PBEsol run on CdMgSe2 (space group P3m1), keeping the MgCdS2 lattice finished: calculated smallest direct gap = 1.677 eV
PBEsol run on In4N5Y (space group I4/m) finished: calculated smallest direct gap = 0.839 eV
PBE run on CeIn5Rh (space group P4/mmm) finished: volume = 24.0 Å³ per atom
GFN1-xTB (tight binding) run on In4As3N (space group P-43m) finished: volume = 24.6 Å³ per atom
vdW-DF-C09 run on BiKO6Ru2 (space group Imm2) finished: density of states within about 0.2 eV of the Fermi level = 0.612 states/eV per atom, spin polarisation near the Fermi level = -18.07 %, largest spin moment on one atom = 1.013 μB
PBEsol run on BrMn2P (space group R-3m) (remark: doubtful: it includes the strain energy of another functional's geometry) finished: energy of formation = -0.24 eV per atom
PET-OMAD-S+D3(BJ) (machine-learned potential) run on Cd3Se2Te (space group Cmc21) finished: lowest optical phonon at the zone centre (negative if imaginary) = 25.83 cm⁻¹
PBE run on Cr4Mg5Nd (space group P-3m1) finished: energy of formation = 0.52 eV per atom
PBE run on S6ScTi2Tl (space group Pmm2) finished: lowest optical phonon at the zone centre (negative if imaginary) = 32.57 cm⁻¹
PBEsol run on MnRu3 (space group Pmmm) finished: net moment = 0.40 μB per atom
LDA run on CGe2Si (space group P3m1), pressure: 1.5 GPa finished: density of states within about 0.2 eV of the Fermi level = 0.416 states/eV per atom, mean Fermi velocity = 6.528 10⁵ m/s
revPBE run on 6H-SiC (space group P63mc) finished: shear modulus (Hill average) = 186.6 GPa, Young's modulus (Hill average) = 432.2 GPa, elastic constant C11 = 481.7 GPa, elastic constant C12 = 102.8 GPa, elastic constant C13 = 48.58 GPa [experiment: shear modulus 183 GPa (α (mainly 6H), ceramic, pressureless sintered with B, residual graphite, density 3.163 g/cm3, ultrasonic wave speeds), Young's modulus 448 GPa (6H), C11 500 GPa (6H, 300 K, ultrasonic resonance), C12 92 GPa (6H, 300 K, ultrasonic resonance), C13 52 GPa (6H)]
rigid-ion Morse (force field) run on O2Zr (space group P42/nmc) (remark: doubtful: this method may have relaxed the cell to another structure than the given one) finished: elastic constant C44 = 111.1 GPa, Poisson's ratio (Hill average) = 0.273 [experiment: Poisson's ratio 0.32 (tetragonal, ceramic)]
PET-OMat-S (machine-learned potential) run on CsCl-type RuSi (remark: without LO-TO splitting) finished: top optical phonon = 230 cm⁻¹
PBEsol run on S4WZr (space group P1) (remark: doubtful: it includes the strain energy of another functional's geometry) finished: energy of formation = -0.69 eV per atom
r²SCAN run on HfN4TiZr2 (space group Pmm2), ordered, space group Pmm2, 46% unlike pairs (remark: doubtful: it includes the strain energy of another functional's geometry) finished: energy relative to the Pmm2 order with 62% unlike pairs = -11.82 meV/atom
r²SCAN run on MoBC (space group P-6m2) (remark: doubtful: it relaxed to a cell whose proportions differ from the given one's by over 8%) finished: calculated band gap = 0.00 eV
BLYP run on Li3VO4 (space group Pmn21) finished: volume = 11.4 Å³ per atom [experiment: volume 10.65 Å³/atom (diffraction)]
PBE run on AgGaMgPt (space group F-43m), pressure: 2 GPa finished: density of states within about 0.2 eV of the Fermi level = 0.321 states/eV per atom, mean Fermi velocity = 10.16 10⁵ m/s
PET-OMat-S (machine-learned potential) run on CuFeMoZn (space group P4mm) finished: energy of formation = 0.13 eV per atom
LDA run on BiCl6Rb3 (space group Fm-3m) finished: volume = 35.4 Å³ per atom
PET-OMat-S+D3(BJ) (machine-learned potential) run on Cu2HgSiTe4 (space group C2) finished: energy relative to the I-42m order = 21.05 meV/atom
MACE-MPA-0 (machine-learned potential) run on In9Pb (space group C2) finished: energy of formation = 0.01 eV per atom
r²SCAN run on Hf2N3V (space group I4/mmm) (remark: doubtful: it includes the strain energy of another functional's geometry) finished: energy of formation = -1.79 eV per atom
MACE-MPA-0 (machine-learned potential) run on CdMgNa2 (space group P63/mmc), +1.5% [1-100] uniaxial strain finished: energy relative to the unstrained cell = 0.498 meV/atom, uniaxial stress, positive in tension = 0.361 GPa
LDA run on CuO2Sn (space group Imma) (remark: not the ground state) finished: density of states within about 0.2 eV of the Fermi level = 0.507 states/eV per atom, largest spin moment on one atom = 0.000 μB
PET-MAD-S 1.6 (machine-learned potential) run on Cd5Pb3Te8 (space group Cm) finished: energy of formation = -0.48 eV per atom
PBE run on PbCdSnTe3 (space group Cm), +4.5% uniaxial strain along [100] finished: energy relative to the unstrained cell = 4.879 meV/atom, uniaxial stress, positive in tension = 0.982 GPa
PBEsol run on Ru2GeSi (space group P21), +4.5% uniaxial strain along [100], other dimensions held finished: energy relative to the unstrained cell = 21.50 meV/atom, uniaxial stress, positive in tension = 10.85 GPa
PBE run on CrTaO4 (space group Cmmm), -1% biaxial strain in the (001) plane finished: volume = 10.9 Å³ per atom
PBE run on LaMg4Ni (space group P-62m) finished: energy of formation = -0.15 eV per atom
WC run on C4Si3Ta (space group P3m1) finished: density of states within about 0.4 eV of the Fermi level = 0.157 states/eV per atom